Calculated properties

| crystal | symmetry | system | method | remark | result | measured |
|---|---|---|---|---|---|---|
| trigonal Y₂S₂Te | P-3m1 | - | HSE06 | - | E_f -2.11 eV atom⁻¹ | - |
| cubic MgAg₂In | Fm-3m | - | PBEsol | - | near-Fermi-level density of states (DOS, window half-width ≈ 0.2 eV) 0.206 states/eV per atom; average electron speed at the Fermi level 14.09 10⁵ m/s; directionally averaged bare plasma frequency 7.652 eV; ρ × λ (directional average) 11.81 10⁻¹⁶ Ω m² | - |
| rhombohedral MgScCo₃Ni | R3m | - | vdW-DF2 | doubtful: it includes the strain energy of another functional's geometry | mixing enthalpy with respect to F-43m MgScNi₄ and F-43m MgScCo₄ 5.108 meV atom⁻¹ | - |
| MoRuGe | P-6m2 | - | HSE12s | - | average volume per atom 14.1 Å³/atom | - |
| trigonal Ta₃MoGa₂C₂ | P3m1 | - | r2SCAN | - | average volume per atom 14.0 Å³/atom | - |
| monoclinic Ga₄Al₃N₅As₂ | Cm | - | PET-MAD-S 1.6 (machine-learned potential) | - | bulk elastic modulus 136 GPa | - |
| cubic Au₂ZnGe | Fm-3m | - | MACE-MPA-0 (machine-learned potential) | - | average volume per atom 17.7 Å³/atom | - |
| hexagonal PtO₂ (platinum dioxide) | P6₃mc | - | r²SCAN+D3(BJ) | - | average volume per atom 11.7 Å³/atom | - |
| trigonal InGa₂Al₃Sb₆ | P3m1 | - | HSE06 | - | calculated E_g 0.77 eV | - |
| CsCl-type YZn | - | - | LDA | - | average volume per atom 20.9 Å³/atom | volume = 22.90 Å³/atom (diffraction) |
| NbVF6 | I4/mmm | +1% uniaxial strain along [110], other dimensions held | CHGNet 0.3.0 (machine-learned potential) | doubtful | Γ-point frequency of the computational cell's topmost phonon branch 447.5 1/cm; energy relative to the unstrained structure 0.810 meV atom⁻¹; axial stress under uniaxial loading (tensile positive) 1.537 GPa | - |
| Si3C | Pmn21 | -1.5% biaxial strain in the (100) plane | Tersoff (force field) | - | energy relative to the unstrained structure 6.860 meV atom⁻¹; mean in-plane stress σ_∥ (positive = tensile) -5.222 GPa | - |
| rhombohedral Ba₂LaRuO₆ | R-3 | +1% uniaxial strain parallel to [0001] | PET-OMat-S+D3(BJ) (machine-learned potential) | not the ground state | energy relative to the unstrained structure 0.486 meV atom⁻¹; axial stress under uniaxial loading (tensile positive) 0.974 GPa | - |
| monoclinic GaZrN₂ | C2/m | - | MACE-MPA-0 (machine-learned potential) | - | average volume per atom 11.5 Å³/atom | - |
| trigonal Nb₅WC₃N₃ | P3m1 | - | TPSS | - | E_f -0.80 eV atom⁻¹ | - |
| tetragonal In₂Ga₃AlP₆ | P-4m2 | - | GFN1-xTB (tight binding) | - | lowest optical phonon frequency at Γ (imaginary shown as negative) 50.00 1/cm | - |